## bcc potassium, (110)-oriented surface, t_film = 18.7 Å
WC results
theoretical band gap: 0.00 eV
expt.: bulk K (bcc, Im-3m): band gap = 0 eV (a metal, no gap)

## Zn5CdS2Se4 (R3)
Stillinger-Weber (force field) results
volume: 22.6 Å³ per atom

## VWCN (R3m), (11-20)-oriented surface, t_film = 7.5 Å
DFT-PBE results
work function: 4.23 eV

## SiGeO4 (C2221), (110) surface, 15.0 Å film
DFT-PBE results
remark: doubtful: it includes the strain energy of another functional's geometry
surface energy: 1.02 J/m²

## InGe2NbO8 (I-4m2)
DFT-PBEsol results
remark: doubtful
mean distance from Ge to its 4 nearest neighbours: 1.754 Å

## Y7ScIn4N12 (I4/mmm)
r²SCAN+rVV10 results
hole mass (harmonic mean over directions): 0.361 m_e
energy of mixing from Sc2InN3 and Y2InN3 in the P4/mmm structure: 16.30 meV/atom

## PdNi4 (R-3m)
MACE-MPA-0 (machine-learned potential) results
bulk modulus: 203 GPa

## GeAsSe (Pnna), 2D slab, 2 layers thick
DFT (LDA) results
electron affinity: 4.26 eV

## Al2In2BP5 (Cm), (010)-oriented surface, t_film = 7.7 Å
DFT (LDA) results
remark: doubtful: it includes the strain energy of another functional's geometry
surface energy: 0.82 J/m²

## GeSi2N4 (Pm), carbon at the nitrogen position (site 3 of 8), 6.25% C substitution
DFT (LDA) results
net spin moment of the cell: 1 μB
largest spin moment on one atom: 0.366 μB

## CdI2-type GeI2 (P-3m1)
DFT-PBE results
electron effective mass: 0.29 electron masses

## ordered Sc0.5Al0.5N (P3m1), (11-20)-oriented surface, t_film = 8.3 Å
DFT-PBEsol results
electron affinity: 2.18 eV

## tetragonal diplatinum silicide
DFT-PBEsol results
volume: 15.2 Å³ per atom
expt.: volume = 15.49 Å³/atom (diffraction)

## Fe2Co2Ni3Pt (I4mm)
PET-OMat-S (machine-learned potential) results
shear modulus (Hill average): 69.09 GPa
Young's modulus (Hill average): 183.3 GPa
highest zone-centre vibration of the computed cell: 269.0 cm⁻¹
energy of mixing from FeCoNi2 and FeCoPt2 in the P4mm structure: -14.19 meV/atom

## WGeSi (I4mm), (110)-oriented surface, t_film = 4.6 Å
DFT-PBE results
mean distance to the nearest neighbour: 2.542 Å
distance between the film's outermost nuclei: 3.029 Å
shortest distance between two atoms: 2.488 Å

## N-phase sodium niobate
DFT-PBEsol results
volume: 11.9 Å³ per atom
expt.: volume = 11.93 Å³/atom (84 K, diffraction)